Computed values

We ran r²SCAN on Ti<sub>5</sub>Ge (Cmmm) and found that its mean density of states in a window of roughly ±0.2 eV centred on E<sub>F</sub> is 0.958 states/eV per atom.
When Ta<sub>8</sub>AlGaGe<sub>2</sub> (P422) is calculated with MS-B86bl, the calculated electronic band gap is 0.00 eV.
In experiments on ZnTe (P63mc), the band gap is 2.3 eV (nanostructure, micro-photoluminescence of single nanowires at room temperature). When wurtzite ZnTe (P63mc) (+3.6% shear strain between [1-100] and [11-20]) is calculated with HSE, the calculated lowest direct bandgap is 2.175 eV.
We ran r²SCAN on TaWMo4 (Cmmm) and found that its a-axis lattice constant is 4.487 Å, its b-axis length is 9.541 Å, its unit-cell parameter c is 4.486 Å, its volumetric mass density is 12.94 g/cm^3, its average nearest-neighbor distance is 2.738 Å and its shortest Mo nearest-neighbour distance is 2.726 Å.
When CdZn<sub>2</sub>WAs<sub>4</sub> (I-42m) is calculated with HSE, the formation energy from the elements is 0.06 eV/atom.
We ran vdW-DF2 on Zn<sub>2</sub>LaCu (F-43m) and found that its mean density of states in a window of roughly ±0.2 eV centred on E<sub>F</sub> is 0.432 states/eV per atom and its ⟨v<sub>F</sub>⟩ is 4.772 10⁵ m/s.
We ran GGA-PBEsol on PtRuCuAl (P4<sub>2</sub>/mmc) and found that its incompressibility is 226 GPa.
In the lab, CuGaO2 (Pna21) shows a volume of 11.90 Å³/atom (293 K, diffraction). We ran r²SCAN on copper gallium oxide (CuGaO<sub>2</sub>) (Pna2<sub>1</sub>) and found that its V/N is 11.8 Å³ per atom.
When V<sub>3</sub>PtN (Pm-3m) is calculated with GGA-PBEsol, the incompressibility is 273 GPa.
When TiPdPtGa (F-43m) is calculated with GGA-PBEsol, the softest optical mode frequency at q = 0 (negative if unstable) is 52.99 cm-1.
When Ba<sub>2</sub>SrH<sub>3</sub>O<sub>3</sub>Br<sub>3</sub> (R3) (under uniaxial strain of +2% in the [11-20] direction) is calculated with SevenNet-l3i5 (machine-learned potential), the V/N is 22.2 Å³ per atom.
We ran HSE on C<sub>2</sub>NbMo<sub>3</sub> (P-3m1) and found that its calculated electronic band gap is 0.00 eV.